Simulation summary

crystal, symmetry, case, method, remark, highest optical phonon frequency at Γ [cm^-1], expt.
wurtzite CdTe, P63mc, -, PET-OMAD-S (machine-learned potential), without LO-TO splitting, 144, CdTe (F-43m): highest zone-centre phonon = 141 cm⁻¹ (Raman scattering)
W2IrCu, "Pmm2, No. 25", -, GGA-PBEsol, without LO-TO splitting, 230, -
NiWMoAl, "F-43m, No. 216", -, SevenNet-l3i5 (machine-learned potential), without LO-TO splitting, 252, -
ordered AlAs0.5Sb0.5, "P-4m2, No. 115", P = 2 GPa, GGA-PBEsol, without LO-TO splitting, 366, -
rhombohedral germanium monotelluride, -, -, PET-OMAD-S (machine-learned potential), without LO-TO splitting, 109, "highest zone-centre phonon = 123 cm⁻¹ (rhombohedral, A1 mode, Raman)"
ordered InP0.5Sb0.5, "R-3m, No. 166", -, GGA-PBEsol, without LO-TO splitting, 184, -
CaNi2Si2, "I4/mmm, No. 139", -, GGA-PBEsol, without LO-TO splitting, 362, -
AuCuIn2, P-3m1, -, r2SCAN meta-GGA, without LO-TO splitting, 201, -
ordered Mg0.5Zn0.5Te, "R3m, No. 160", -, PET-OMAD-S (machine-learned potential), without LO-TO splitting, 262, -
anatase-type SnO2, I41/amd, -, GGA-PBEsol, without LO-TO splitting, 722, "SnO2 (rutile, P42/mnm): highest zone-centre phonon = 782 cm⁻¹ (single crystal, B2g)"
ordered AlP0.5As0.5, "P-4m2, No. 115", -, PET-OMAD-S (machine-learned potential), without LO-TO splitting, 409, -
InGaBAs3, "Imm2, No. 44", -, GGA-PBEsol, without LO-TO splitting, 550, -
cubic potassium cesium antimonide, -, -, GGA-PBEsol, without LO-TO splitting, 110, -
TaNbN, "P4/nmm, No. 129", -, PET-OMAD-S (machine-learned potential), without LO-TO splitting, 585, -
RuRhNiAl3, "P4mm, No. 99", -, GGA-PBEsol, without LO-TO splitting, 397, -
ordered Al0.25Sc0.25In0.5N, "I-4m2, No. 119", -, GGA-PBEsol, without LO-TO splitting, 557, -
MoPdSi2, "P4/mmm, No. 123", -, GGA-PBEsol, without LO-TO splitting, 341, -
WMoGeSi, P3m1, -, GGA-PBEsol, without LO-TO splitting, 432, -
ordered InP0.5As0.5, "R-3m, No. 166", -, PET-OMat-S (machine-learned potential), without LO-TO splitting, 180, -
IrCu, P-6m2, -, GGA-PBEsol, without LO-TO splitting, 249, -
WRuRhAl, "P4mm, No. 99", -, PET-OMat-S (machine-learned potential), without LO-TO splitting, 331, -
WMo2Pt, "P4/mmm, No. 123", -, EAM (force field), without LO-TO splitting, 188, -
2H-zinc sulphide, -, -, GGA-PBEsol, without LO-TO splitting, 337, "ZnS (F-43m): highest zone-centre phonon = 277.5 cm⁻¹ (16 K, Raman scattering)"
Zn2SiO4, Fd-3m, -, GGA-PBEsol, without LO-TO splitting, 804, -
β-silver(I) iodide, "P63mc, No. 186", P = 1 GPa, GFN1-xTB (tight binding), without LO-TO splitting, 151, "AgI (P63mc): highest zone-centre phonon = 112 cm⁻¹ (nanostructure, Raman scattering)"
calcium cyanamide, "R-3m, No. 166", under biaxial strain of +1.5% in the (0001) plane, GGA-PBEsol, without LO-TO splitting, 2074, "unstrained CaCN2 (R-3m): highest zone-centre phonon = 2031 cm⁻¹ (powder, IR absorption)"
CsCl-type LiAg, "Pm-3m, No. 221", -, PET-OMat-S (machine-learned potential), without LO-TO splitting, 307, -
omega-phase titanium, -, P = 3 GPa, GFN1-xTB (tight binding), without LO-TO splitting, 289, -
LiBaBi, P63/mmc, -, PET-OMAD-S (machine-learned potential), without LO-TO splitting, 315, -
TaCo2Ag, "P4/mmm, No. 123", -, GGA-PBEsol, without LO-TO splitting, 265, -
InBP2, P3m1, on the lattice of GaBP2, GGA-PBE, without LO-TO splitting, 778, -
ordered GaSb0.25As0.75, "P-43m, No. 215", -, PET-OMAD-S (machine-learned potential), without LO-TO splitting, 245, -